Calculated properties

According to r²SCAN, CsAlS2 (Ama2) has a softest optical mode frequency at q = 0 (negative if unstable) of 28.70 cm-1, a relative permittivity εr (electronic contribution, averaged over directions) of 2.995 and a long-wavelength index of refraction (isotropic average) of 1.731. At the PET-MAD-S 1.6 (machine-learned potential) level, K4GaBr5 (I4) (+2% biaxial strain in the (001) plane) shows an energy relative to the unstrained structure of 3.117 meV atom⁻¹ and a direction-averaged in-plane stress σip (positive for tension) of 0.661 GPa. At the r²SCAN level, InAl4N2P3 (R3m) (+3% biaxial strain in the (10-10) plane) shows an energy relative to the unstrained structure of 19.30 meV atom⁻¹ and a direction-averaged in-plane stress σip (positive for tension) of 5.811 GPa. At the LDA level, Li2PdIn (F-43m) shows an atomic volume of 15.1 Å³ per atom. At the r2SCAN+D3(BJ) level, NbOI3 (C2/m) shows a cell parameter a of 14.73 Å, a b lattice parameter of 3.862 Å, a lattice constant c of 12.72 Å, a crystal density of 5.187 g/cc, an average nearest-neighbour interatomic distance of 2.423 Å and an interaxial angle β in the conventional cell of 120.0 degrees. According to PBEsol, Mg4Au4Cd3Ga (P-43m) (remark: without LO-TO splitting) has a highest Γ-point phonon frequency of 228 cm-1. At the LDA level, Sc2BiSbSe4Te2 (Cm) shows a hole effective mass (harmonic mean over directions) of 0.509 m_e. According to r²SCAN, CsBaAs (P4/nmm) (remark: doubtful) has a hole effective mass (harmonic mean over directions) of 1.083 m_e. At the PBEsol level, SrYAuSe3 (Cmcm) shows a bulk modulus B of 53 GPa. In the lab, AlAs (F-43m) shows a smallest direct gap of 3.0 eV (approximate). According to LDA, AlAs (P4_2/mnm) has a calculated minimum direct band gap of 1.510 eV. At the PBEsol level, Bi2O2Se (I4/mmm) (at 5 GPa) shows a calculated minimum direct band gap of 1.571 eV. According to r²SCAN, Pt3CuAl2 (P3m1) (+1.2% biaxial strain in the (0001) plane) has a cell parameter a of 2.867 Å, a lattice constant c of 12.54 Å, a crystal density of 13.07 g/cc, an average nearest-neighbour interatomic distance of 2.550 Å, a minimum distance from Cu to its nearest neighbors of 2.610 Å and a maximum first-shell bond length around copper of 2.867 Å. According to PET-OMat-S (machine-learned potential), TiSn3S7Se (R3m) has a Hill-averaged shear modulus GH of 23.07 GPa, a VRH-averaged elastic modulus E of 57.38 GPa, an elastic constant C11 of 68.39 GPa, an elastic constant C12 of 17.06 GPa, an elastic constant C13 of 22.89 GPa and an elastic constant C33 of 74.15 GPa. According to r²SCAN, Rb2SBr4I2 (C2/m) has an atomic volume of 35.2 Å³ per atom. In the lab, unstrained LaFeO3 (orthorhombic perovskite, Pnma) shows an ordered moment of 4.6 μB (for Fe). At the optB86b-vdW level, rhombohedral LaFeO3 (R-3c) (-3% uniaxial strain along [0001]) shows an electronic DOS in a window of about ±0.2 eV centered on the Fermi energy of 0.656 states/eV per atom, a spin polarization P close to the Fermi level of -57.18 % and a highest spin moment of any atom of 2.872 μB. At the PET-OMat-S+D3(BJ) (machine-learned potential) level, TeSe2 (C2) (-1% uniaxial strain along [010]) (remark: doubtful: it relaxed to a cell whose proportions differ from the given one's by over 8%) shows a softest optical mode frequency at q = 0 (negative if unstable) of 76.96 cm-1. At the r²SCAN level, ordered MgSi0.5Ge0.5As2 (I-4) shows a calculated Eg of 1.46 eV. At the BLYP level, ordered CaIn1.5Ga0.5Te4 (Pm) (+1.2% biaxial strain in the (010) plane) shows an energy relative to the unstrained structure of 1.233 meV atom⁻¹ and a direction-averaged in-plane stress σip (positive for tension) of 0.441 GPa. At the WC level, ZrRuSn (P-62m) shows an electronic DOS in a window of about ±0.2 eV centered on the Fermi energy of 0.565 states/eV per atom. According to rVV10, K2ThBr6 (P-31m) (+1% uniaxial strain along [11-20]) (remark: without LO-TO splitting) has a highest Γ-point phonon frequency of 170 cm-1. At the r2SCAN+SOC level, GaInNAs (Pmn21) (-3% biaxial strain in the (001) plane) shows an atomic volume of 18.2 Å³ per atom. According to r²SCAN, CaYCuAg (F-43m) (on the lattice of CaYAuAg) has an average nearest-neighbour interatomic distance of 3.119 Å and an average Cu-site bond length (8 nearest neighbors) of 3.119 Å. At the PBEsol level, ordered Ba0.5Ca0.5Sr2InO (I4/mmm) (remark: without LO-TO splitting) shows a highest Γ-point phonon frequency of 302 cm-1. According to r²SCAN, Mg6Se5S (P-62m) has a crystal density of 3.949 g/cc, an average nearest-neighbour interatomic distance of 2.683 Å, a cell parameter a of 6.606 Å, a lattice constant c of 6.372 Å, an average bond length from Se to its 6 closest atoms of 2.730 Å and an average bond length from S to its 6 closest atoms of 2.659 Å.